Computed values

When C_{i} (q = 0) in HfWRuC (space group #187) (32-atom supercell) is calculated with r2SCAN, the density of states within about 0.4 eV of the Fermi energy is 0.492 states/eV per atom.

When LaRuFeSi2 (space group #119) is calculated with r²SCAN-L, the density of states within about 0.2 eV of the Fermi energy is 0.560 states/eV per atom.

When Ga substituting for Co (next to 12 Co) in Co7Al (space group Fm-3m) (1 in 28) is calculated with PBEsol (remark: doubtful), the net spin magnetic moment per cell is 37.29 μB.

We ran HSE06 on CaAgGe2(010) (space group #62) (slab thickness = 10.8 Å) and found that its density of states within about 0.2 eV of the Fermi energy is 0.311 states/eV per atom.

When Mg_{i} (q = 0) in MgPb3SnS5 (space group #8) (30-atom supercell, elemental reference states) is calculated with r2SCAN, the E_f is 0.1 eV.

When cubic perovskite thallium manganese chloride (space group #221) is calculated with r2SCAN, the a is 5.003 angstrom. Experiment gives TlMnCl3 (Pm-3m) a = 5.025 Å (X-ray powder photographs).

We ran PBEsol+DMFT on PtNiSn2 (space group #99) and found that its largest long-lived d-shell local moment in the paramagnetic state is 0.048 μB, its highest instantaneous on-site magnetic moment of the d electrons is 0.961 μB and its mass enhancement m*/m is 1.143.

When a (100) surface slab of HfTa2Al2 (film thickness ~11 Å, plane indexed on the ordered lattice, Ga replacing the outermost Al atoms) is calculated with mBEEF, the theoretical band gap Eg is 0.0 eV.

When InGa3Al2N6 (space group #157) is calculated with PBEsol, the me* is 0.20 m_0.

We ran HSE06 on v_{In} (q = 0) in B2 YIn (32-atom supercell) and found that its density of states within about 0.4 eV of the Fermi energy is 0.459 states/eV per atom.

When NbW3Mo2 (space group #123) is calculated with r²SCAN+SOC (remark: doubtful: it includes the strain energy of another functional's geometry), the E_f is -0.1 eV/atom.

We ran r2SCAN on Re substituting for W in hexagonal WC (space group P-6m2) (1 in 18) and found that its a is 2.909 angstrom, its c is 2.833 angstrom, its average bond length at the dopant site (6 nearest neighbors) is 2.183 angstrom and its atomic volume change ΔΩ/Ω0 is -0.297 %.

We ran HSE06 on Co3Pt2Ni4(110) (space group #12) (slab thickness = 9.7 Å) (remark: doubtful: the cells may be in different spin or electronic states, so their differences needn't come from the stated change) and found that its density of states within about 0.2 eV of the Fermi energy is 0.193 states/eV per atom, its spin polarization around the Fermi energy is 2.00 % and its largest local magnetic moment (spin contribution) is 2.355 μB.

We ran r²SCAN+D4 on CdZn2Se3(010) (space group #9) (slab thickness = 18.4 Å) and found that its electron affinity χ is 4.1 eV.

We ran PBEsol on O_{i} (q = 0) in Ca3TaO6 (space group #148) (40-atom supercell, elemental reference states) and found that its E_f is -0.8 eV.

When v_{Nb} (q = 0) (next to 3 S and 3 Se) in Nb2Sn2S7Se (space group #156) (36-atom supercell) is calculated with HSE06+D3(BJ), the density of states within about 0.4 eV of the Fermi energy is 0.221 states/eV per atom.